We ran DFT-r2SCAN on the Mg-V-Ru compound MgV3Ru4 (P4/mmm) and found that its elastic constant (C11) is 379 GPa, its elastic constant (C12) is 138 GPa, its elastic constant (C13) is 112 GPa, its elastic constant (C33) is 308 GPa, its elastic constant (C44) is 106 GPa and its elastic constant (C66) is 111 GPa.
When the calcium iridium boride Ca3Ir7B2 (R-3m) is calculated with DFT-r2SCAN, the elastic constant (C11) is 319 GPa, the elastic constant (C12) is 136 GPa, the elastic constant (C13) is 134 GPa, the elastic constant (C33) is 312 GPa, the elastic constant (C44) is 44.4 GPa and the elastic constant (C14) is 8.1 GPa.
We ran r2SCAN+rVV10 on rhombohedral Sb2Se3 and found that its elastic constant (C11) is 92.1 GPa, its elastic constant (C12) is 26.2 GPa, its elastic constant (C13) is 19.6 GPa, its elastic constant (C33) is 37.7 GPa, its elastic constant (C44) is 19.3 GPa and its elastic constant (C14) is -9.5 GPa.
We ran r2SCAN+rVV10 on B1 F1 Se1 (R3m) and found that its elastic constant (C11) is 171 GPa, its elastic constant (C12) is 25.0 GPa, its elastic constant (C13) is 3.8 GPa, its elastic constant (C33) is 29.2 GPa, its elastic constant (C44) is 7.0 GPa and its elastic constant (C14) is -2.8 GPa.
We ran DFT-r2SCAN on Ba1 F1 O3 P1 (P21/c) and found that its elastic constant (C11) is 76.6 GPa, its elastic constant (C12) is 36.7 GPa, its elastic constant (C13) is 44.1 GPa, its elastic constant (C22) is 81.8 GPa, its elastic constant (C23) is 45.9 GPa and its elastic constant (C33) is 75.3 GPa.
We ran DFT-r2SCAN on the Mg-Cu-Au compound Mg8Cu2Au (C2/m) and found that its elastic constant (C46) is 2.0 GPa.
We ran DFT-r2SCAN on Ge1 O5 Y2 (Pnma) and found that its elastic constant (C11) is 227 GPa, its elastic constant (C12) is 96.1 GPa, its elastic constant (C13) is 96.6 GPa, its elastic constant (C22) is 264 GPa, its elastic constant (C23) is 132 GPa and its elastic constant (C33) is 240 GPa.
When Y3AlN (Cmcm) is calculated with DFT-r2SCAN, the elastic constant (C44) is 65.8 GPa, the elastic constant (C55) is 58.5 GPa and the elastic constant (C66) is 58.1 GPa.
When the Ba-Pd-Pt-Ga compound Ba2PdPt3Ga4 (P-4m2) is calculated with DFT-r2SCAN, the elastic constant (C11) is 125 GPa, the elastic constant (C12) is 65.5 GPa, the elastic constant (C13) is 76.6 GPa, the elastic constant (C33) is 110 GPa, the elastic constant (C44) is 33.6 GPa and the elastic constant (C66) is 2.9 GPa.
We ran DFT-r2SCAN on LaCdB5O10 (P21/c) and found that its elastic constant (C46) is 12.3 GPa.
In the lab, MgAg (Pm-3m) shows a C11 of 84 GPa (B2, single crystal, 298 K), a C12 of 56.35 GPa (beta', single crystal, 300 K) and a C44 of 47.5 GPa (at 300 K, by ultrasonic pulse-echo, on a single crystal). We ran DFT-r2SCAN on B2 MgAg (Pm-3m) and found that its elastic constant (C11) is 89.8 GPa, its elastic constant (C12) is 61.3 GPa and its elastic constant (C44) is 54.5 GPa.
When ordered W0.5Mo0.5 (Cmmm) is calculated with DFT-r2SCAN, the elastic constant (C44) is 172 GPa, the elastic constant (C55) is 128 GPa and the elastic constant (C66) is 129 GPa.
We ran DFT-r2SCAN on the scandium zirconium molybdenum oxide Sc2ZrMoO8 (Cmmm) and found that its elastic constant (C44) is 76.3 GPa, its elastic constant (C55) is 113 GPa and its elastic constant (C66) is 34.2 GPa.
When the Ba-Co-In compound BaCo2In3 (Cmcm) is calculated with DFT-r2SCAN, the elastic constant (C44) is 39.4 GPa, the elastic constant (C55) is 41.6 GPa and the elastic constant (C66) is 25.3 GPa.
We ran DFT-r2SCAN on La5Pb3P (P63/mcm) and found that its elastic constant (C11) is 112 GPa, its elastic constant (C12) is 33.0 GPa, its elastic constant (C13) is 31.6 GPa, its elastic constant (C33) is 69.6 GPa and its elastic constant (C44) is 24.7 GPa.
When the lanthanum palladium gallium silicide La2Pd4Ga3Si (P-4m2) is calculated with DFT-r2SCAN, the elastic constant (C11) is 167 GPa, the elastic constant (C12) is 61.9 GPa, the elastic constant (C13) is 102 GPa, the elastic constant (C33) is 141 GPa, the elastic constant (C44) is 34.1 GPa and the elastic constant (C66) is 7.2 GPa.
When BiNi2SnO6 (R3) is calculated with r2SCAN+U, the elastic constant (C15) is 5.2 GPa.
When La4GaTe3 (P2/c) is calculated with r2SCAN+rVV10, the elastic constant (C44) is 46.4 GPa, the elastic constant (C55) is 47.2 GPa, the elastic constant (C66) is 31.9 GPa, the elastic constant (C15) is -21.3 GPa, the elastic constant (C25) is 19.8 GPa and the elastic constant (C35) is -0.1 GPa.
When the indium gallium selenide InGaSe3 (P61) is calculated with r2SCAN+rVV10, the elastic constant (C11) is 56.6 GPa, the elastic constant (C12) is 24.9 GPa, the elastic constant (C13) is 18.9 GPa, the elastic constant (C33) is 61.4 GPa and the elastic constant (C44) is 18.7 GPa.
We ran DFT-r2SCAN on the zirconium phosphide Zr3P2 (Pnma) and found that its elastic constant (C44) is 92.6 GPa, its elastic constant (C55) is 85.8 GPa and its elastic constant (C66) is 91.4 GPa.
When the yttrium platinum aluminum silicide Y2Pt4Al3Si (P-4m2) is calculated with DFT-r2SCAN, the elastic constant (C11) is 210 GPa, the elastic constant (C12) is 103 GPa, the elastic constant (C13) is 127 GPa, the elastic constant (C33) is 206 GPa, the elastic constant (C44) is 64.4 GPa and the elastic constant (C66) is 46.5 GPa.
When the yttrium magnesium vanadium oxide Y2MgVO6 (P21/c) is calculated with r2SCAN+U, the elastic constant (C11) is 305 GPa, the elastic constant (C12) is 134 GPa, the elastic constant (C13) is 104 GPa, the elastic constant (C22) is 310 GPa, the elastic constant (C23) is 124 GPa and the elastic constant (C33) is 288 GPa.
We ran r2SCAN+rVV10 on Se1 Te1 V1 (C2/m) and found that its elastic constant (C11) is 31.1 GPa, its elastic constant (C12) is 31.1 GPa, its elastic constant (C13) is 20.3 GPa, its elastic constant (C22) is 65.5 GPa, its elastic constant (C23) is 34.2 GPa and its elastic constant (C33) is 92.5 GPa.
When the cesium lithium gadolinium oxide CsLiGd2O4 (Cmcm) is calculated with DFT-r2SCAN, the elastic constant (C44) is 42.6 GPa, the elastic constant (C55) is 60.8 GPa and the elastic constant (C66) is 30.2 GPa.
We ran r2SCAN+rVV10 on the strontium calcium indium antimonide Sr2CaIn2Sb4 (C2/m) and found that its elastic constant (C11) is 57.5 GPa, its elastic constant (C12) is 25.9 GPa, its elastic constant (C13) is 16.3 GPa, its elastic constant (C22) is 67.3 GPa, its elastic constant (C23) is 35.4 GPa and its elastic constant (C33) is 58.0 GPa.
We ran r2SCAN+U on Fe1 O8 Se2 Sr1 (P-1) and found that its elastic constant (C11) is 119 GPa, its elastic constant (C12) is 48.9 GPa, its elastic constant (C13) is 37.4 GPa, its elastic constant (C22) is 111 GPa, its elastic constant (C23) is 38.0 GPa and its elastic constant (C33) is 72.8 GPa.
When the barium copper tungsten oxide Ba2CuWO6 (C2/m) is calculated with DFT-r2SCAN, the elastic constant (C46) is -5.4 GPa.
When Ce1 Li1 O12 P4 (C2/c) is calculated with r2SCAN+U, the elastic constant (C11) is 117 GPa, the elastic constant (C12) is 15.0 GPa, the elastic constant (C13) is 39.0 GPa, the elastic constant (C22) is 120 GPa, the elastic constant (C23) is 34.0 GPa and the elastic constant (C33) is 110 GPa.
We ran r2SCAN+rVV10 on the Ba-Pd-Cu-Bi compound Ba2PdCuBi2 (P-6m2) and found that its elastic constant (C11) is 94.8 GPa, its elastic constant (C12) is 53.6 GPa, its elastic constant (C13) is 23.5 GPa, its elastic constant (C33) is 66.3 GPa and its elastic constant (C44) is 25.0 GPa.
When alpha-BP3N6 is calculated with DFT-r2SCAN, the elastic constant (C11) is 405 GPa, the elastic constant (C12) is 51.8 GPa, the elastic constant (C13) is 134 GPa, the elastic constant (C22) is 443 GPa, the elastic constant (C23) is 61.2 GPa and the elastic constant (C33) is 353 GPa.
We ran DFT-r2SCAN on the Lu-Zn compound LuZn2 (Imma) and found that its elastic constant (C44) is 50.9 GPa, its elastic constant (C55) is 67.0 GPa and its elastic constant (C66) is 47.9 GPa.
We ran DFT-r2SCAN on MnRu2As (Fm-3m) and found that its elastic constant (C11) is 353 GPa, its elastic constant (C12) is 160 GPa and its elastic constant (C44) is 92.2 GPa.